1. LaAuCu2 (R3m): PBEsol volume per atom 19.6 A^3/atom
2. ordered SrZn0.5Cd1.5PbSi (C2): PET-OMat-S (machine-learned potential) volume per atom 26.3 A^3/atom
3. MnTe (Cmc2_1), +1.2% (100) biaxial strain: PBEsol volume per atom 29.3 A^3/atom [experiment: unstrained MnTe (P63/mmc): volume = 25.25 Å³/atom (diffraction)]
4. GaCu3 (Pm-3m): LAK volume per atom 12.9 A^3/atom
5. half-Heusler TiPtSn: PET-OMat-S+D3(BJ) (machine-learned potential) volume per atom 19.5 A^3/atom [experiment: volume = 19.48 Å³/atom (diffraction)]
6. BaPdSiGe2 (I4mm): MACE-MPA-0 (machine-learned potential) volume per atom 21.7 A^3/atom
7. Ca3InPd4 (Im-3m): mBEEF volume per atom 20.5 A^3/atom
8. LiLuTe2 (P3m1): PBEsol volume per atom 29.3 A^3/atom
9. AgAu2SF2 (Immm): HSE06 volume per atom 17.4 A^3/atom
10. ordered Ta0.5Nb1.5BC (Cm): N12 volume per atom 10.7 A^3/atom
11. CsNbO3 (R3m): MACE-MPA-0 (machine-learned potential) volume per atom 16.0 A^3/atom [experiment: CsNbO3 (P21/c): volume = 18.67 Å³/atom (diffraction)]
12. Ta3W5 (Im-3m): EAM (force field) volume per atom 16.5 A^3/atom